First-principles data

| formula | space group | functional | result | experimental value |
|---|---|---|---|---|
| tetragonal MgZn2P2 | I-42d | r2SCAN+rVV10 | density 3.87 g/cm³; energy above competing phases 68 meV/atom; cohesive energy 2.87 eV/atom | - |
| tetragonal KLiAl2Se4 | I-4 | HSEsol | theoretical least direct gap 3.62 eV; density 3.36 g/cm³; energy above competing phases 84 meV/atom | - |
| monoclinic lithium metaborate | P2_1 | HSE | theoretical least direct gap 7.52 eV | LiBO2 (P21/c): optical gap = 7.56 eV (vacuum-UV transmission cutoff) |
| monoclinic CPNBr2 | P2_1 | r2SCAN+D4 | volume 25.9 Å³ per atom | - |
| triclinic Cs12Ag2S5 | P-1 | GGA-PBE | theoretical least direct gap 1.65 eV | - |
| tetragonal LaBiOSe2 | P4/nmm | r²SCAN | energy of formation -1.92 eV per atom | - |
| triclinic KB4F13 | P1 | r²SCAN | volume 13.3 Å³ per atom | - |
| rhombohedral CaHf3S6F2 | R-3m | r2SCAN+rVV10 | theoretical band gap 1.51 eV | - |